Simulation summary

According to DFT (PBE), Sr2SbVO6 [Pm, No. 6] has a V/N of 16 Å³/atom.
At the DFT (LDA) level, GeSi2O6 [C222, No. 21] (-1% isotropic strain within the (001) plane) shows a V/N of 14 Å³/atom.
At the DFT (PBE) level, B3 zinc monoxide shows a V/N of 12 Å³/atom. In experiments on ZnO (P63mc), the volume is 11.90 Å³/atom (293 K, diffraction).
At the DFT (PBEsol) level, Ba2CdTeS6 [I4/m, No. 87] shows a V/N of 26 Å³/atom.
At the PET-OMat-S (machine-learned potential) level, ScAlN2 [Pna21] shows a V/N of 12 Å³/atom.
According to DFT (PBE), AsTe [Fm-3m, No. 225] has a V/N of 26 Å³/atom.
At the DFT (PBEsol) level, NaInS2 [R-3m, No. 166] shows a V/N of 21 Å³/atom. When it is measured, the volume is 20.76 Å³/atom (diffraction).
At the DFT (r2SCAN) level, La2CrNiO6 [Fm-3m, No. 225] shows a V/N of 11 Å³/atom.
According to PET-MAD-S 1.6 (machine-learned potential), TiSn3S7Te [R3m] has a V/N of 24 Å³/atom.
At the DFT (LDA) level, Sc2BiAlO6 [R3] shows a V/N of 11 Å³/atom.
According to MACE-MPA-0 (machine-learned potential), YSc6InN8 [Pmm2, No. 25] (+1.5% isotropic strain within the (001) plane) has a V/N of 12 Å³/atom.
According to DFT (PBE), rocksalt lead monoselenide [Fm-3m, No. 225] has a V/N of 30 Å³/atom. Experimentally, it has a volume of 28.45 Å³/atom (120 K, diffraction).
According to revPBE, bcc metallic silver has a V/N of 19 Å³/atom. Experimentally, Ag (Fm-3m) has a volume of 16.87 Å³/atom (diffraction).
According to PBE+D2, rocksalt calcium monosulfide has a V/N of 23 Å³/atom. Experiment gives it a volume of 23.03 Å³/atom (diffraction).
According to optB88-vdW, titanium (Ti) [Fm-3m, No. 225] (pressure: 2 GPa) has a V/N of 17 Å³/atom. Experiment gives Ti (P63/mmc) at ambient pressure a volume of 17.66 Å³/atom (diffraction).
At the PBE+D3(BJ) level, sodium tetrahydroxoborate (NaH4BO4) [P21/c, No. 14] (pressure: 0.5 GPa) shows a V/N of 8 Å³/atom. Measurements on NaH4BO4 (P21/c) at ambient pressure find a volume of 8.88 Å³/atom (diffraction).
At the PBE+D3(BJ) level, palladium monotelluride (PdTe) [R-3m, No. 166] shows a V/N of 22 Å³/atom. Experimentally, PdTe (P63/mmc) has a volume of 21.17 Å³/atom (diffraction).
At the DFT (PBE) level, SrBaZr2O6 [P4/mmm, No. 123] shows a V/N of 15 Å³/atom.
According to PBE+U, Sr5Cr2V3O14 [P1, No. 1] has a V/N of 14 Å³/atom.
According to PET-OMAD-S (machine-learned potential), ZrTa5C6 [P-3m1, No. 164] has a V/N of 11 Å³/atom.
According to SevenNet-l3i5 (machine-learned potential), In2GaAlO6 [R3, No. 146] (+1.2% isotropic strain within the (0001) plane) has a V/N of 11 Å³/atom.
At the PBE+D3(BJ) level, AuAlSTe [R3m, No. 160] shows a V/N of 25 Å³/atom.
At the DFT (PBEsol) level, RuPt [P-6m2, No. 187] (+3% isotropic strain within the (11-20) plane) shows a V/N of 15 Å³/atom.
According to SevenNet-0 (machine-learned potential), BaCa2Ti3O9 [Cmmm, No. 65] has a V/N of 12 Å³/atom.